1. TaTl₃Se₄ [I4̄3m, no. 217]: HSE06@PBE theoretical smallest direct gap 2.893 eV
2. trogtalite (CoSe₂): PBEsol density 7.648 g/cm³, mean distance to the nearest neighbour 2.370 Å, lattice constant a 5.732 Å, mean distance from the Co site to its 6 nearest neighbours 2.370 Å [lab value: density 7.1618 g/cm³ (300 K), a = 5.85 Å (C2 (pyrite type))]
3. ZnTe [P6₃/mmc, no. 194]: PBEsol bulk modulus 64 GPa [lab value: ZnTe (F-43m): bulk modulus 51 GPa]
4. Li₃As [P6₃/mmc, no. 194]: r2SCAN (remark: doubtful) theoretical smallest direct gap 2.462 eV
5. B₂PSb [R3m, no. 160], uniaxial strain ∥ [0001]: -3%: PBEsol elastic constant C13 57.74 GPa, elastic constant C33 350.5 GPa, elastic constant C44 104.9 GPa, energy relative to the unstrained cell 13.29 meV/atom, uniaxial stress, positive in tension -9.774 GPa, Poisson's ratio (Hill average) 0.186
6. delafossite InAgO₂ [R3̄m, no. 166], +1% biaxial strain in (0001), no Poisson relaxation: PBEsol theoretical band gap 0.26 eV [lab value: unstrained InAgO2 (α, delafossite, R-3m): band gap 1.92 eV]
7. zinc-blende InP [F4̄3m, no. 216], uniaxial strain ∥ [001]: +3%: HSE06 theoretical smallest direct gap 1.357 eV [lab value: unstrained InP (F-43m): band gap 1.34 eV (298 K)]
8. B2 AlCo [Pm3̄m, no. 221], uniaxial strain ∥ [110]: +1.5%: PBE density of states within about 0.2 eV of the Fermi level 0.429 states/eV per atom, energy relative to the unstrained cell 2.531 meV/atom, uniaxial stress, positive in tension 4.540 GPa
9. NbTiCAs [P4/mmm, no. 123]: PBEsol formation energy -0.26 eV/atom
10. Li2O [Fm-3m], +1% biaxial strain in the (001) plane: PBEsol (remark: without LO-TO splitting) highest zone-center phonon 537 cm-1 [lab value: unstrained Li2O (antifluorite, Fm-3m): highest zone-centre phonon 520 cm⁻¹ (powder, Raman spectroscopy)]
11. InBPSb [R3m, no. 160], -1.5% equibiaxial strain in (0001): HSE06@PBE theoretical smallest direct gap 1.522 eV
12. Sn₂Ni [P3̄m1, no. 164]: PBE (remark: without LO-TO splitting) highest zone-center phonon 180 cm-1
13. SrCa [P4/mmm]: PET-OMAD-S (machine-learned potential) shear modulus (Hill average) 7.51 GPa, Young's modulus (Hill average) 19.18 GPa, highest zone-centre vibration of the computed cell 139.6 cm⁻¹, energy of mixing from Ca and Sr in the Fm-3m structure 13.23 meV/atom, Poisson's ratio (Hill average) 0.278, longitudinal speed of sound in a polycrystal 3.249 km/s
14. zinc-blende ZnO, +2.4% equibiaxial strain in (001): PBE+D3 theoretical smallest direct gap 0.773 eV [lab value: unstrained ZnO (zinc blende, F-43m): band gap 3.27 eV]
15. ordered Sc₀.₅Al₀.₅N [R3̄m, no. 166]: PBEsol (remark: without LO-TO splitting) highest zone-center phonon 681 cm-1
16. Al₂Nb₄CN [P3̄m1, no. 164]: PBEsol bulk modulus 180 GPa
17. K [Im3̄m, no. 229], uniaxial strain ∥ [110]: -1%: r2SCAN electron-phonon coupling constant λ 0.105, electrons' mean free path at 300 K 63.96 nm [lab value: unstrained K (Im-3m): electron–phonon coupling constant 0.11 (point-contact (transport-like) lambda, free-electron model, point-contact spectroscopy)]
18. RhCu₃ [Pm3̄m, no. 221]: rSCAN (remark: doubtful: it includes the strain energy of another functional's geometry) energy of mixing from Rh and Cu in the Fm-3m structure 37.37 meV/atom
19. NaRb₂ [P3̄m1, no. 164]: PBEsol density 1.596 g/cm³, mean distance to the nearest neighbour 4.290 Å, lattice constant a 7.217 Å, lattice constant c 8.947 Å, mean distance from Rb to its 8 nearest neighbours 4.502 Å, mean distance from Na to its 8 nearest neighbours 4.418 Å
20. W₂BSi [P6̄m2, no. 187], lattice parameters set to W₂CSi values: PBEsol resistivity times mean free path, ρλ (in the basal plane) 11.12 10⁻¹⁶ Ω m², resistivity times mean free path, ρλ (along c) 5.767 10⁻¹⁶ Ω m²
21. CaSi₂ [I4/mmm, no. 139]: SCAN density of states within about 0.2 eV of the Fermi level 0.360 states/eV per atom, mean Fermi velocity 6.895 10⁵ m/s
22. zinc-blende BP [F4̄3m, no. 216], under 20 GPa pressure: PBE+D3 hole mass (harmonic mean over directions) 0.287 m_e
23. SnPb₂Li [Fm3̄m, no. 225]: rev-vdW-DF2 lowest optical phonon at the zone centre (negative if imaginary) 47.66 cm⁻¹
24. SnMgN₂ [R3̄m, no. 166]: PET-OMat-S (machine-learned potential) shear modulus (Hill average) 109.1 GPa, Young's modulus (Hill average) 263.1 GPa, elastic constant C11 346.1 GPa, elastic constant C12 83.12 GPa, elastic constant C13 43.19 GPa, elastic constant C33 315.2 GPa
25. fluorite-type SrCl₂, +0.5% equibiaxial strain in (110): PET-MAD-S 1.6 (machine-learned potential) mean lattice thermal conductivity at 300 K 2.455 W/(m K), mean lattice thermal conductivity at 300 K with a single isotope of each element 2.470 W/(m K) [lab value: unstrained SrCl2 (Fm-3m): thermal conductivity 2.3 W/(m K) (300 K)]
26. BeCa₂N₂ [I4/mmm, no. 139]: mBJ theoretical smallest direct gap 2.411 eV
27. Bi₂O₂Se [I4/mmm, no. 139], +1.5% equibiaxial strain in (001): PBEsol (remark: without LO-TO splitting) highest zone-center phonon 415 cm-1
28. AgTa₂ [P3̄m1, no. 164]: LDA theoretical band gap 0.00 eV
29. Hf2TiC3 [P-3m1]: vdW-DF2 density of states within about 0.2 eV of the Fermi level 0.146 states/eV per atom
30. MoH₂ [Fm3̄m, no. 225]: r2SCAN Poisson's ratio (Hill average) 0.306, longitudinal speed of sound in a polycrystal 6.750 km/s, transverse speed of sound in a polycrystal 3.567 km/s, elastic Debye temperature 618.4 K
31. NiI [Fm-3m]: PBEsol mean distance to the nearest neighbour 2.669 Å, lattice constant a 5.338 Å, mean distance from the I site to its 6 nearest neighbours 2.669 Å
32. AlB2-type YB2 [P6/mmm]: PBEsol resistivity from phonons at 300 K (in the basal plane) 12.19 μΩ cm, resistivity from phonons at 300 K (along c) 14.83 μΩ cm, electron-phonon coupling constant λ 0.382, electrons' mean free path at 300 K 10.03 nm [lab value: resistivity 39 μΩ cm (AlB2 type, single crystal, in the basal plane), resistivity 39 μΩ cm (298 K)]